DFT results

GGA-PBE gives Li2Co9In3C4 (space group P6/mmm) a ΔEf of 0.1 eV/atom.
r2SCAN meta-GGA predicts that Pb4Nb2O9 (space group #164) (at 8 gigapascals) has a relative volume change of -7.304 %.
PET-MAD-S 1.6 (machine-learned potential) predicts that ZrMoCS (space group #156) (ordered, space group P3m1, 50% unlike pairs) has a cell volume per atom of 14 Å^3/atom.
WC predicts that ilmenite LiNbO3 has a structural energy difference relative to the C2/c form of -31.45 meV/atom.
r2SCAN meta-GGA predicts that a two-dimensional crystal of HfSTe has a vacuum work function of 5.0 eV.
CHGNet 0.3.0 (machine-learned potential) gives Cr4MnFeB4 (space group #83) a cell volume per atom of 9 Å^3/atom.
SevenNet-0 (machine-learned potential) predicts that Co2AgCu (space group #160) has a second-order elastic constant C44 of 22.23 GPa, an isotropic Poisson ratio (VRH) of 0.369, a longitudinal sound velocity vl (polycrystalline) of 4.229 km s⁻¹, a shear sound speed (polycrystalline) of 1.929 km s⁻¹ and a Debye characteristic temperature from elastic data of 275.6 K.
vdW-DF gives BaTeSe (space group #69) ((010) in-plane biaxial strain of +1%) an energy relative to the unstrained structure of 1.855 meV/atom and a half-trace of the in-plane stress tensor (compression negative) of 0.761 GPa.
GGA-PBE gives MgPbSSe (space group R3m) a B0 of 57 GPa.
GGA-PBE predicts that 2H-CuScO2 (space group #194) has a density of 4.452 g/cc, a ⟨dNN⟩ of 1.917 angstrom, an a-axis lattice constant of 3.249 angstrom, a unit-cell edge length c of 11.46 angstrom and a Sc-site bond length averaged over the 6 nearest neighbours of 2.136 angstrom. In the lab, it shows a = 3.219, c = 11.404 Å (300 K, diffraction).
GGA-PBE predicts that CoFePdNi5 (space group #123) has a cell volume per atom of 12 Å^3/atom.
GFN1-xTB (tight binding) predicts that SnSi2 (space group #225) has a structural energy difference relative to the P3m1 form of 654.6 meV/atom.
GGA-PBEsol gives Pb2SbVO6 (space group #38) a cell volume per atom of 13 Å^3/atom.
CHGNet 0.3.0 (machine-learned potential) gives Pt2Al3 (space group #164) a min. optical phonon freq. at Γ (imag. as negative) of 69.21 cm-1.
PBE0 gives In5AlP2As4 (space group #6) (under biaxial strain of -2.4% in the (001) plane, other dimensions fixed) a theoretical electronic band gap of 1.7 eV.
PBE+U predicts that Sr3CoGe5O14 (space group P321) has a cell volume per atom of 14 Å^3/atom.